DFT results

PBEsol run on hexagonal CuMoF6 [P63/mmc] finished: atomic volume = 14 Å^3/atom
r²SCAN run on orthorhombic Sc3SbIn2F14 [Imm2], 20 GPa (remark: doubtful) finished: average electron effective mass = 2.63 m_e
r2SCAN+D3(BJ) run on triclinic C4H16B5NO11 [P1], +0.75% equibiaxial strain in (001) (remark: doubtful: the cell isn't fully relaxed) finished: average electron effective mass = 0.71 m_e
HSE06 run on Cd5Zn2Se2Te5 [R3m], +0.8% uniaxial strain along [0001] finished: calculated E_g^dir = 1.028 eV
MACE-MPA-0 (machine-learned potential) run on tetragonal Ti4RuFe3 [I4/mmm] finished: atomic volume = 13 Å^3/atom
r²SCAN run on AgCd5 [I4/mcm] finished: atomic volume = 22 Å^3/atom
BEEF-vdW run on cubic Pb2AlNbO6 [Fm-3m] finished: single-crystal elastic constant C44 = 108.0 GPa, ν (Hill average) = 0.278, isotropic aggregate V_P = 5.805 km/s, polycrystalline transverse sound velocity = 3.219 km/s, elastic Debye temperature θ_D = 460.2 K
PBEsol run on WP2 [I4/mcm] finished: atomic volume = 14 Å^3/atom [experiment: WP2 (Cmc21): volume 14.64 Å³/atom (diffraction)]
rev-vdW-DF2 run on trigonal In2ZrI6 [P-31m], 3 GPa finished: calculated electronic band gap = 0.3 eV
PBEsol run on monoclinic In6GaAsP2Sb4 [Cm] finished: atomic volume = 30 Å^3/atom
r²SCAN run on cubic Co2O3 [Ia-3] finished: Hill-averaged shear modulus G_H = 143.4 GPa, Hill-averaged Young's modulus = 363.5 GPa, single-crystal elastic constant C11 = 427.3 GPa, single-crystal elastic constant C12 = 177.2 GPa, single-crystal elastic constant C44 = 157.1 GPa
mBJ run on MgYNO [Pca21], on the lattice of MgLaNO finished: calculated electronic band gap = 3.4 eV